Computed values

* coesite (SiO2), biaxially strained by +2% in the (100) plane: non-SCC DFTB (tight binding) strain-induced change in total energy 5.626 meV/atom, mean in-plane stress σ_∥ (positive = tensile) 4.413 GPa
* orthorhombic antiperovskite Ca3SiO [Pnma, #62]: PET-MAD-S 1.6 (machine-learned potential) mean atomic volume 20.7 Å3/atom; vs measured: volume = 20.98 Å³/atom (diffraction)
* AuUCsTe3 [Cmcm, #63]: PBEsol mean atomic volume 33.9 Å3/atom
* CdGeAs2 [Amm2, #38], fixed CdSiAs2 cell: PBEsol electronic density of states near the Fermi level (within about 0.4 eV) 0.264 states/eV per atom
* 1T-Gd2CCl2: HSE06+D3(BJ) electron effective mass m* 0.38 m_0
* wolframite-type NiMoO4 [P2/c]: PBEsol total magnetic moment per atom 0.33 μB/atom
* Al2YBP4 [Imm2, #44]: r2SCAN theoretical density 2.843 g cm⁻³, nearest-neighbor distance averaged over all atoms 2.226 angstrom, cell parameter a 3.893 angstrom, b-axis lattice constant 11.88 angstrom, lattice parameter c 7.012 angstrom, avg. NN distance at the Y site (5 neighbors) 2.725 angstrom
* Y2SrS3 [P-3m1, #164], initial space group P-3m1, form 1: rSCAN (remark: doubtful: it includes the strain energy of another functional's geometry) E_f -2.32 eV per atom
* CsScSe2O8 [P-3m1, #164]: r2SCAN lowest photon energy hν with α ≥ 10 μm⁻¹ 5.267 eV, reflectance (589 nm) 6.921 %, refractive index n (λ = 589 nm) 1.714, optical extinction coefficient at a wavelength of 589 nm 0.000, refractive index n (λ = 193 nm) 1.669, optical extinction coefficient at a wavelength of 193 nm 0.720
* Ir5Cr [Cmmm, #65], two-up, one-down spin sequence: WC (remark: doubtful: it includes the strain energy of another functional's geometry) total energy with respect to the solution started from parallel spins 64.12 meV per Cr atom
* CdB2Te4 [I422]: r2SCAN electronic density of states near the Fermi level (within about 0.2 eV) 0.114 states/eV per atom
* C6H8O2 [C2/c], at 8 GPa: r2SCAN+D3(BJ) longest center-to-vertex distance in the H coordination polyhedron 1.083 angstrom, relative volume change -23.53 %